First-principles data

formula, symmetry, system, functional, remark, calculated band gap E_g [eV], expt.
tetragonal TiNi2AuZn2, "P4mm, #99", -, optB86b-vdW, -, 0.00, -
tetragonal calcium chromate(VI), "I4_1/amd, #141", -1.5% equibiaxial strain in (001), revPBE, -, 2.29, -
orthorhombic Ni5Co3Al8, "Pmmm, #47", -, PBEsol, -, 0.00, -
rhombohedral NaSbTe2, "R-3m, #166", -, HSE06@PBE, -, 1.18, "NaSbTe2 (alloy, Fm-3m): band gap 0.47 eV"
tetragonal Lu2LaAlO6, "I4/m, #87", -, PBEsol, -, 1.91, -
tetragonal Ba2SnTiO6, "P4/mmm, #123", -, PBE, doubtful, 2.22, -
GeSSe, -, "2D slab, in the unit cell of PtSSe", PBE+rVV10L, -, 0.20, -
TaMoCo6, P-6m2, "-2.25% biaxial strain in the (0001) plane, other dimensions held", PBEsol, -, 0.00, -
RbCuO, I4/mmm, -, PBEsol, -, 1.14, -
monoclinic Sc2GaAl3N6, "Cm, #8", +0.5% uniaxial strain parallel to [100], PBEsol, -, 1.48, -
cubic Na2TaNbO6, "Fm-3m, #225", -, HSE06@PBE, -, 3.79, -
tetragonal Cd4SnSiO8, "I-4, #82", +0.75% uniaxial strain parallel to [001], PBEsol, -, 0.96, -